Simulation summary

crystal; symmetry; case; theory; remark; result; experiment
Mg2ZnO3; P-3m1; +2.4% biaxial strain in the (0001) plane, other dimensions held; HSE06@PBE; -; theoretical smallest valence-to-conduction band gap at the same k-point 5.033 eV; -
monoclinic CdMnPI; Cm; -2% biaxial strain in the (001) plane; GGA-PBEsol; -; "b-axis length 3.864 angstrom; crystallographic density Dx 5.839 g/cm^3"; -
3C-SiC; F-43m; +3% biaxial strain in the (001) plane; GGA-PBEsol; -; "strain energy 23.14 meV atom⁻¹; mean in-plane stress (negative in compression) 11.69 GPa"; -
Ge2Si; I-4m2; -1% biaxial strain in the (110) plane; GLLB-SC; -; hole effective mass (harmonic mean over directions) 0.134 mₑ; -
orthorhombic TiMo6; Fmmm; -; EAM (force field); without LO-TO splitting; highest-frequency Γ mode without LO–TO splitting 287 cm-1; -
PdPtSe2S2; -; two-dimensional (2D) nanosheet; HSE06@PBE; -; theoretical smallest valence-to-conduction band gap at the same k-point 2.301 eV; -
hexagonal Ta2VN3; P-6; -; PET-OMat-S (machine-learned potential); -; lowest zone-center optical phonon frequency (negative if imaginary) 151.0 cm-1; -
monoclinic KTlH4N2; Pm; -; DFT-LDA; -; theoretical smallest valence-to-conduction band gap at the same k-point 1.398 eV; -
Zn2As2O7; C2/m; +1% biaxial strain in the (010) plane; PET-OMat-S (machine-learned potential); -; "strain energy 1.153 meV atom⁻¹; mean in-plane stress (negative in compression) 1.464 GPa"; -
cubic TaSi2; Fm-3m; -; GGA-PBEsol; -; "density of states within about 0.2 eV of the Fermi energy 0.718 states/eV per atom; total energy with respect to the MoSi2 structure type 896.0 meV atom⁻¹"; -
antifluorite Ag2Te; -; -; GGA-PBE; -; "crystallographic density Dx 7.457 g/cm^3; mean nearest-neighbor separation 2.917 angstrom; lattice constant a 6.737 angstrom; mean bond length between the Ag site and its 4 nearest neighbours 2.917 angstrom"; density = 8 g/cm³ (β, cubic, X-ray), a = 6.585 Å (silver telluride II, cubic)
BaPb3Al2Nb2O12; I4mm; -; GGA-PBE; -; theoretical electronic band gap 0.99 eV; -
HfWO5; Pmm2; -; HSE06@PBE; -; theoretical smallest valence-to-conduction band gap at the same k-point 3.187 eV; -
tetragonal NbVZn6; P4/mmm; -; SevenNet-0 (machine-learned potential); -; bulk modulus 117 GPa; -
cubic perovskite PbSnO3; Pm-3m; -; GGA-PBEsol; -; cell volume per atom 13.4 Å3/atom; PbSnO3 (Fd-3m): volume = 15.39 Å³/atom (diffraction)
orthorhombic ordered Sn0.125Si0.375Ge0.5; Amm2; +2.4% biaxial strain in the (001) plane; HSE06 hybrid DFT; -; theoretical smallest valence-to-conduction band gap at the same k-point 0.539 eV; -